Crystal & Symmetry & System & Theory & Remark & Result & experimental value \\
\hline
Si3CGe2 & P3m1 & at 2 GPa & DFT-PBE & - & computed electronic band gap 0.0 eV & - \\
La2RuAlO6 & I4/m & +1% biaxial strain in the (001) plane, other dimensions held & DFT (LDA) & - & density of states N(E) averaged over approximately E_F ± 0.2 eV 0.469 states/eV per atom; degree of spin polarisation around E_F -70.53 %; highest spin moment of any atom 0.693 μB & - \\
MnCoNi₂ & Pmmm, no. 47 & - & MEAM (force field) & - & incompressibility 182 GPa & - \\
Li₂ScYS₄ & C2/m, no. 12 & - & DFT-PBE & - & formation energy from the elements -1.8 eV per atom & - \\
ZnMn₂Se₄ & Fd3̄m, no. 227 & - & DFT-r2SCAN & - & net spin moment 1.1 μ_B/atom & - \\
Fe₃Ni₄ & C2/m, no. 12 & (100)-plane biaxial strain: -3% & EAM (force field) & - & V/N 10 Å^3/atom & - \\
Cu₄Sc₃GaO₈ & P3̄m1, no. 164 & - & MACE-MPA-0 (machine-learned potential) & without LO-TO splitting & highest phonon wavenumber at q = 0 (without LO–TO splitting) 712 cm^-1 & - \\
K₄MnNi₃F₁₂ & R3̄m, no. 166 & - & PBE+U & - & highest spin moment of any atom 4.650 μB & - \\
Y₂TaNbO₈ & C222, no. 21 & +2.4% axial strain in the [001] direction & DFT-PBE & - & unit-cell edge length a 5.609 Å; b-axis lattice constant 11.04 Å; lattice parameter c 5.822 Å; density 5.340 g/cm^3; average distance from each atom to its closest neighbor 2.027 Å; smallest first-neighbour distance of yttrium 2.167 Å & - \\
AlB2-type WB₂ & P6/mmm, no. 191 & - & PET-OMAD-S (machine-learned potential) & - & V/N 9 Å^3/atom & volume = 8.03 Å³/atom (diffraction) \\
rock-salt NaI & - & (111)-plane biaxial strain: -1% & PBE0 & - & computed electronic band gap 5.4 eV & unstrained NaI (Fm-3m): optical gap = 5.6 eV (lowest absorption peak) \\
V₂MnSi & Fm3̄m, no. 225 & - & DFT-PBE & doubtful & V/N 13 Å^3/atom & - \\
RbYMn₂O₆ & P6̄m2, no. 187 & - & SevenNet-l3i5 (machine-learned potential) & - & frequency of the lowest Γ-point optical mode (negative values denote imaginary frequencies) -279.9 cm^-1 & - \\
Sb₂TeSe & P3m1, no. 156 & - & PBE+D3(BJ) & - & density 6.464 g/cm^3; average distance from each atom to its closest neighbor 2.945 Å; unit-cell edge length a 4.190 Å; lattice parameter c 22.82 Å; d_avg (Sb site to first-shell neighbours) 2.957 Å & - \\
Ba₂ScTaO₆ & P4/mmm, no. 123 & (110)-plane biaxial strain: +0.5% & DFT-PBE & - & frequency of the lowest Γ-point optical mode (negative values denote imaginary frequencies) -124.1 cm^-1 & - \\
CuCrO₂ & C2/m, no. 12 & - & RPBE & - & highest spin moment of any atom 2.766 μB & CuCrO2 (R-3m): ordered moment = 2.8 μB (for Cr, give or take 0.2, the largest moment of an elliptical helix, at 5 K, by neutron diffraction, on a single crystal) \\
SiGe & R3̄m, no. 166 & same cell size and shape as SiSn & DFT-PBEsol & doubtful & density of states N(E) averaged over approximately E_F ± 0.2 eV 0.040 states/eV per atom & - \\
Ba₂HfZrO₆ & Fm3̄m, no. 225 & same cell size and shape as Ba₂ZrTiO₆ & DFT-PBEsol & without LO-TO splitting & highest phonon wavenumber at q = 0 (without LO–TO splitting) 897 cm^-1 & - \\
InBBi2 & R3m & - & PET-OMAD-S (machine-learned potential) & - & V/N 26 Å^3/atom & - \\
Cs₂CuInCl₆ & Fm3̄m, no. 225 & - & PET-OMat-S (machine-learned potential) & - & V/N 28 Å^3/atom & - \\
ZnInGe & F-43m & - & PET-OMAD-S (machine-learned potential) & doubtful: the cell is unstable against strain in DFT & c11 30.75 GPa; c12 61.17 GPa; c44 -38.71 GPa & - \\
MgZn & Pm3̄m, no. 221 & - & PET-MAD-S 1.6 (machine-learned potential) & - & V/N 17 Å^3/atom & - \\
CdHgZn₃Te₅ & Cm, no. 8 & +2% axial strain in the [001] direction & DFT-PBEsol & - & V/N 30 Å^3/atom & - \\
MoAs2 & C2/m & - & DFT-PBEsol & - & V/N 17 Å^3/atom & MoAs2 (C2): volume = 16.77 Å³/atom (diffraction) \\